DFT results

formula & space group & case & theory & remark & result & measured \\
\hline
tetragonal Bi$_{8}$Co$_{5}$CuIr$_{4}$Sn$_{2}$Zr$_{10}$ & #81 & temperature: 300 & Boltzmann equation in PET-MAD, on a structure that the potential relaxed and DFT didn't & - & 4-phonon scattering normalised by total scattering for heat-transporting modes at 300 K (phonon Boltzmann equation, MLFF) 3.0 %; phonon mean free path at 50% cumulative lattice thermal conductivity at 300 K (BTE, machine-learning potential) 75.5 nm; a-axis lattice thermal conductivity at 300 K (BTE, machine-learned potential) 6.19 W/(m K); lattice thermal conductivity along the b axis at 300 K from the Boltzmann transport equation with a machine-learning potential 6.19 W/(m K); lattice thermal conductivity along the c axis at 300 K (BTE, MLIP) 6.18 W/(m K) & - \\
KGaSnSi$_4$P$_2$ & P3m1 & (11$\bar{2}$0) slab & r2SCAN+rVV10 & - & γ$_{surf}$ 1.16 J m-2 & - \\
tetragonal STa$_{2}$ & #129 & - & r2SCAN meta-GGA & - & photon-energy span of the hyperbolic band 0.00 eV; chroma in the L*a*b* color space 7; CIELAB lightness 77; a* (+ red, − green) 3; CIELAB yellow-blue coordinate b* 6; plasma energy (minimum over polarisation directions) 2.63 eV & - \\
trigonal ordered Cd$_{0.5}$Zn$_{0.5}$Se & #156 & - & r2SCAN meta-GGA & - & enthalpy of formation -0.78 eV/atom & - \\
Al8Ti3N12 & P31m & - & at 0 K, PBEsol & - & maximum r$_{ij}$^S 19.05 pm/V; maximum clamped electro-optic figure of merit n³r 383.0 pm/V; highest ratio of constant-strain n³r to relative permittivity along the field 6.00 pm/V & - \\
rhombohedral bismuth trisulfide (Bi$_{2}$S$_{3}$) & #166 & (0001) slab & r2SCAN+rVV10 & - & γ$_{surf}$ 0.14 J m-2 & - \\
orthorhombic B$_{2}$CrV & #38 & (013) slab, no spin & r2SCAN meta-GGA & - & γ$_{surf}$ 3.59 J m-2 & - \\
monoclinic ordered Zr$_{0.5}$Ti$_{0.5}$O$_{2}$ & #13 & - & r2SCAN meta-GGA & - & density 5.30 g cm⁻³; cohesive energy per atom 7.15 eV/atom & Zr0.5Ti0.5O2 (orthorhombic, Pbcn): density = 5.06 g/cm³ \\
melilite-type Be$_{2}$O$_{7}$SiY$_{2}$ & - & - & r2SCAN, of the electrons alone, at long wavelengths & - & birefringence Δn 0.037; n 1.841 & - \\
monoclinic Cr$_{2}$Nb$_{3}$O$_{12}$Sc & #13 & - & r2SCAN meta-GGA & - & theoretical VBM–CBM gap 1.95 eV & - \\
orthorhombic CaMgS$_{8}$Tm$_{5}$ & #71 & - & r2SCAN meta-GGA & - & density 6.07 g cm⁻³; signed distance to the hull of all other phases (positive above) 19 meV/atom; N(E$_{F}$) 0.21 per eV per atom & - \\
triclinic ordered CaHf$_{0.25}$Ti$_{0.75}$SiO$_{5}$ & #2 & - & PBE0 & without LO-TO splitting & maximum zone-center phonon frequency (no LO-TO splitting) 1018 cm⁻¹ & - \\
orthorhombic AsB$_{2}$P & #31 & - & HSE06 hybrid DFT & - & theoretical VBM–CBM gap 1.77 eV & - \\
trigonal B$_{2}$Mg$_{3}$O$_{2}$ & #164 & - & rev-vdW-DF2 & - & enthalpy of formation -1.70 eV/atom & - \\
trigonal Hf$_{2}$O$_{6}$Te & #162 & - & r2SCAN+rVV10 & - & magnetic moment per atom 0.00 Bohr magnetons per atom & - \\
orthorhombic BH$_{4}$P & #31 & (012) slab & r2SCAN+rVV10 & - & γ$_{surf}$ 0.18 J m-2 & - \\
orthorhombic O$_{8}$Tc$_{3}$ & #65 & - & r2SCAN meta-GGA & the magnetic order is undecided & maximum magnetic moment on an individual atom 0.47 μB; magnetization 0.00 T; unsigned degree of spin polarisation at E$_{F}$ 0.00 %; min(E$_{non}$-FM) − E$_{FM}$ -1 meV per magnetic atom & - \\
tetragonal ordered MgHg$_{0.5}$Cd$_{0.5}$ZnAs$_{2}$ & #110 & - & r2SCAN meta-GGA & - & shear modulus G 24 GPa; Young modulus 63 GPa & - \\
BaPdF4 & P4/mbm & element: F & an NMR calculation (GIPAW in r2SCAN-L, calibrated on measured shifts) & - & ⟨δ(¹⁹F)⟩ -354 ppm & - \\
orthorhombic Ga$_{2}$Se$_{5}$ & #18 & - & r2SCANh & - & total (electronic + ionic) dielectric constant 10.5 & - \\
orthorhombic AsBa$_{3}$N & #62 & - & r2SCAN+rVV10 & - & enthalpy of formation -1.04 eV/atom & - \\
orthorhombic S$_{3}$Sn$_{2}$Sr & #44 & - & r2SCAN+rVV10 with independent particles and HSE06's gap, at long wavelengths & - & long-wavelength birefringence in the independent-particle approximation 0.460; long-wavelength refractive index (IPA) 3.61 & - \\
SrTiO3 & R-3c & - & HSE06 hybrid DFT & - & theoretical VBM–CBM gap 3.41 eV & SrTiO3 (perovskite, Pm-3m): band gap = 3.3 eV \\
orthorhombic ordered Cd$_{0.5}$Zn$_{0.5}$O & #26 & - & r2SCAN meta-GGA & - & bulk modulus B 94 GPa & - \\
orthorhombic lanthanum tristannide (LaSn$_{3}$) & #63 & - & r2SCAN meta-GGA & - & magnetic moment per atom 0.00 Bohr magnetons per atom & - \\
orthorhombic InSbTeZn & #29 & - & r2SCAN meta-GGA & - & atomic volume 31.9 Å³ per atom & - \\
orthorhombic As$_{2}$PbTe$_{4}$ & #62 & - & r2SCAN+rVV10 & - & density 6.76 g cm⁻³; signed distance to the hull of all other phases (positive above) 96 meV/atom; cohesive energy per atom 2.80 eV/atom & - \\
SnGe3O8 & Cmmm & (110) surface & r2SCAN meta-GGA & - & γ$_{surf}$ 1.23 J m-2 & - \\
Hg2Zn5Se5 & Pm & - & r2SCAN+rVV10 & - & atomic volume 23.7 Å³ per atom & - \\
monoclinic Nb$_{4}$S$_{18}$ScTa & #6 & - & vdW-DF-cx & - & magnetic moment per atom 0.00 Bohr magnetons per atom & - \\
Ag2ZnSiS4 & Pc & - & r2SCAN meta-GGA & - & enthalpy of formation -0.61 eV/atom & - \\
orthorhombic ordered Sr$_{0.5}$Ca$_{0.5}$ZrO$_{3}$ & #26 & - & HSE06 hybrid DFT & - & theoretical VBM–CBM gap 5.49 eV & - \\